At the hybrid DFT (HSE06) level, La₃O in P6₃22, No. 182 shows a computed energy gap of 0.0 eV.

According to PET-OMat-S (machine-learned potential), MnCr6Ga6 in Immm has an average volume per atom of 14 Å3/atom.

At the TASK level, La4Ru4AlGa in C2 (-2.4% biaxial strain in the (100) plane) shows a density of states within about 0.2 eV of the Fermi energy of 0.470 states/eV per atom.

At the PET-OMat-S+D3(BJ) (machine-learned potential) level, C₂H₉N₄O₄P in Cc, No. 9 shows an average volume per atom of 9 Å3/atom. Experimentally, it has a volume of 9.31 Å³/atom (293 K, diffraction).